First-principles data

WC run on (110)-oriented SC16 gallium arsenide surface, thickness t = 12.2 Å (remark: doubtful: it includes the strain energy of another functional's geometry) finished: γ_surf = 0.74 J m-2; vs measured: GaAs (F-43m): surface energy 0.87 J/m² ((110) face, fracture energy, fracture experiments)
PBE+D3(BJ) run on LaI2 (I4/mmm), sheet, 2 layers finished: average nearest-neighbor distance ⟨d_NN⟩ = 3.345 Å, out-of-plane distance between the outermost atoms = 10.67 Å, mean interlayer distance = 6.875 Å
PBE+D3(BJ) run on (010)-oriented indium monotelluride surface (C2/m), thickness t = 6.7 Å finished: theoretical band-gap energy = 0.17 eV; vs measured: bulk InTe (tetragonal TlSe-type, I4/mcm): band gap 0.4 eV (77 K, scanning tunnelling spectroscopy)
DFT (PBE) run on Al5P3As2 (R3m) finished: incompressibility = 76 GPa
SevenNet-0 (machine-learned potential) run on indium gallium aluminum antimonide InGa4AlSb6 (Pm) finished: shear modulus (VRH average) = 14.96 GPa, isotropic Young's modulus in the Voigt–Reuss–Hill (VRH) scheme = 39.97 GPa, ω_max(Γ) of the simulation cell = 286.8 1/cm, E_mix (ref. In5AlSb6 and Ga5AlSb6, both Pm) = 3.237 meV atom⁻¹
HSE06 hybrid DFT run on indium gallium selenide InGaSe2, 2D slab (remark: doubtful) finished: CBM depth below vacuum = 3.96 eV
rVV10 run on CdI2-type iron(II) iodide finished: D(E) averaged from about 0.4 eV below to about 0.4 eV above E_F = 0.974 states/eV per atom, spin polarization around the Fermi energy = -80.50 %, largest on-site spin moment = 3.423 μB; vs measured: ordered moment 3.7 μB (CdI2 type, for Fe)
MACE-MPA-0 (machine-learned potential) run on strontium platinum gold arsenide Sr4PtAu3As4 (P63/mmc) finished: atomic volume = 25.0 Å³/atom
PET-OMAD-S (machine-learned potential) run on (11-20)-oriented CuPt-ordered GaAlAs2 surface (R3m), thickness t = 8.1 Å finished: γ_surf = 0.71 J m-2
DFT-LDA run on (11-20)-oriented delafossite PdCoO2 surface (R-3m), thickness t = 4.2 Å finished: γ_surf = 2.06 J m-2
r2SCAN meta-GGA run on TaAg (P4/nmm), (001) surface, 12.1 Å film finished: average nearest-neighbor distance ⟨d_NN⟩ = 2.797 Å, extent of the slab's atomic coordinates along the surface normal = 10.52 Å, smallest interatomic separation = 2.770 Å
PBEsol+D3 run on GeSiP2 (Cm), 2D slab, 3L (remark: doubtful) finished: CBM depth below vacuum = 4.47 eV
PBE0@PBE run on Ga4TeSe2S (P2/m) finished: theoretical direct band gap = 2.149 eV
PET-OMat-S (machine-learned potential) run on Fe-Co-Pt compound FeCo2Pt (C2/m), (010) slab, thickness t = 3.9 Å finished: γ_surf = 2.22 J m-2
DFT (PBEsol) run on InGaP2 (Pmn21), (100) surface, 4.0 Å film finished: average nearest-neighbor distance ⟨d_NN⟩ = 2.345 Å, extent of the slab's atomic coordinates along the surface normal = 2.531 Å, smallest interatomic separation = 2.289 Å
revTPSS run on In6Ga2Se6TeS, 2D slab (remark: doubtful) finished: CBM depth below vacuum = 4.21 eV
DFT-LDA run on (11-20)-oriented CdSiCTe surface (R3m), thickness t = 5.8 Å finished: ionisation energy = 5.43 eV
DFT (PBEsol) run on TaV3Zr4C4N4 (P3m1) finished: calculated density = 7.655 g/cm^3, average nearest-neighbor distance ⟨d_NN⟩ = 2.172 Å, unit-cell parameter a = 5.984 Å, unit cell dimension c = 5.615 Å, average distance d_avg from Ta to the 6 nearest atoms = 2.180 Å, average distance d_avg from V to the 6 nearest atoms = 2.139 Å
DFT (PBEsol) run on SnSi3GeC3 (Cm) (remark: doubtful: the cell and its end members may not have kept one structure) finished: E_mix (ref. SnSi3Ge4 and SnSi3C4, both Cm) = -176.9 meV atom⁻¹
MACE-MPA-0 (machine-learned potential) run on cobalt nickel ruthenium silicide Co6NiRuSi16 (Fm-3m) finished: shear modulus (VRH average) = 52.93 GPa, isotropic Young's modulus in the Voigt–Reuss–Hill (VRH) scheme = 144.6 GPa, ω_max(Γ) of the simulation cell = 371.6 1/cm, E_mix (ref. Co3NiSi8 and Co3RuSi8, both Pm-3m) = 5.419 meV atom⁻¹
PBE+D3(BJ) run on alpha-titanium nitride iodide finished: unit-cell parameter a = 3.501 Å, b-axis lattice constant = 3.945 Å, unit cell dimension c = 8.875 Å, calculated density = 5.115 g/cm^3, average nearest-neighbor distance ⟨d_NN⟩ = 2.271 Å, mean interlayer distance = 8.875 Å; vs measured: a = 3.941, b = 3.515, c = 8.955 Å (on the paper's own axes)
r2SCAN meta-GGA run on manganese cobalt gallium silicide Mn2Co4GaSi (R-3m) finished: D(E) averaged from about 0.4 eV below to about 0.4 eV above E_F = 0.411 states/eV per atom, spin polarization around the Fermi energy = 59.22 %, largest on-site spin moment = 2.933 μB
DFT (PBE) run on Nb3Sb (Pm-3n) finished: unit-cell parameter a = 5.295 Å, calculated density = 8.960 g/cm^3, average nearest-neighbor distance ⟨d_NN⟩ = 2.726 Å, average distance d_avg from Sb to the 12 nearest atoms = 2.960 Å; vs measured: a = 5.262 Å (A15), density 9.126 g/cm³ (β-W)
DFT-LDA run on Ru-Co-Al compound RuCoAl2 (P21) finished: formation energy per atom = -0.45 eV/atom
HSE06@PBE run on Ga2TeSe (P63mc), Te_Se×, 72-atom host supercell finished: theoretical widest band gap in the vicinity of the Fermi level = 1.075 eV, theoretical gap between the highest occupied and lowest unoccupied levels = 1.075 eV; vs measured: GaTe0.5Se0.5 (alloy, monoclinic, C2/m): band gap 1.8 eV (nanostructure, photoluminescence)
DFT-LDA run on thallium indium iodide TlInI2, 2D slab finished: formation energy per atom = -0.69 eV/atom
DFT-LDA run on zinc blende indium phosphide finished: atomic volume = 24.9 Å³/atom; vs measured: volume 25.27 Å³/atom (diffraction)
r2SCAN meta-GGA run on iron carbide, (100)-oriented film, thickness of about 8 Å, with substitution of the outermost Fe by Co finished: workfunction = 4.10 eV
DFT (PBEsol) run on NiFe (R-3m) finished: unit-cell parameter a = 2.469 Å, unit cell dimension c = 12.21 Å, calculated density = 8.855 g/cm^3, average nearest-neighbor distance ⟨d_NN⟩ = 2.469 Å, smallest interatomic separation = 2.469 Å; vs measured: NiFe (tetrataenite, P4/mmm): density 8.28 g/cm³
DFT (PBE) run on Ge3Si5 (Pm), Si_i×, 32-atom host supercell finished: theoretical widest band gap in the vicinity of the Fermi level = 0.276 eV, theoretical gap between the highest occupied and lowest unoccupied levels = 0.000 eV
DFT (PBE) run on α-cesium antimony chloride (P321), O_i×, 28-atom host supercell finished: largest host-atom relaxation distance = 0.783 Å
DFT (PBE) run on (001)-oriented PdSeS surface (P21/c), thickness t = 8.5 Å (remark: doubtful: it includes the strain energy of another functional's geometry) finished: γ_surf = 0.51 J m-2